First-principles data

At the PBE level, Mo₃WTe₈ in Imm2 (+1.5% [001] uniaxial strain) shows a calculated E_gap of 0.72 eV. At the PBE level, Zn₄CdMg₃O₈ in Pm ([001], [010] shear strain component = +4.5%) shows a calculated E_gap of 1.21 eV. According to HSE06@PBE, Sn₂S₃Se in Ima2 (+2% isotropic strain within the (001) plane) has a calculated E_gap of 1.38 eV. According to B3LYP, Bi₃Sb in R3m (+1.5% isotropic strain within the (0001) plane) has a calculated E_gap of 0.00 eV. According to r2SCAN, HfGeSn2O8 in Pmm2 has a calculated E_gap of 1.54 eV. According to PBEsol, Ti₂CN in R3̄m ([0001], [112̄0] shear strain component = +6.75%) has a calculated E_gap of 0.00 eV. At the HSE06@PBE level, alpha-Si₃N₄ (-2.4% isotropic strain within the (0001) plane) shows a calculated E_gap of 6.58 eV. Measurements on unstrained Si3N4 (P31c) find an optical gap of 5.6 eV (powder, diffuse reflectance edge). At the HSE06 level, Ba₂SbNbS₆ in P3̄m1 (remark: doubtful: the step to a band edge, which was taken from another method's bands, may not hold here) shows a calculated E_gap of 0.46 eV. At the r2SCAN level, high quartz (SiO₂) shows a calculated E_gap of 6.21 eV. As measured, SiO2 (amorphous) has a band gap of 9.1 eV. At the HSE06 level, CuP2 in P21/c (+2.25% shear strain between [010] and [001]) shows a calculated E_gap of 1.49 eV. Measurements on unstrained CuP2 (P21/c) find a band gap of 1.51 eV (optical absorption edge at room temperature). At the HSE06@PBE level, SnGeSi₂O₈ in P1 (+0.5% isotropic strain within the (001) plane) shows a calculated E_gap of 4.88 eV. At the PBE level, ZnSiBi₂ in P3m1 (lattice parameters set to ZnSiSb₂ values) shows a calculated E_gap of 0.00 eV.